DFT results

ordered BaZr₀.₅Ti₀.₅O₃ (Amm2, No. 38) by TPSS -> computed E_gap 2.84 eV; vs experiment: BaZr0.5Ti0.5O3 (alloy, Pm-3m): band gap 3.3 eV (diffuse reflectance)
Hf₂P₃I₃ (Pm, No. 6) by HSE -> computed E_gap 0.00 eV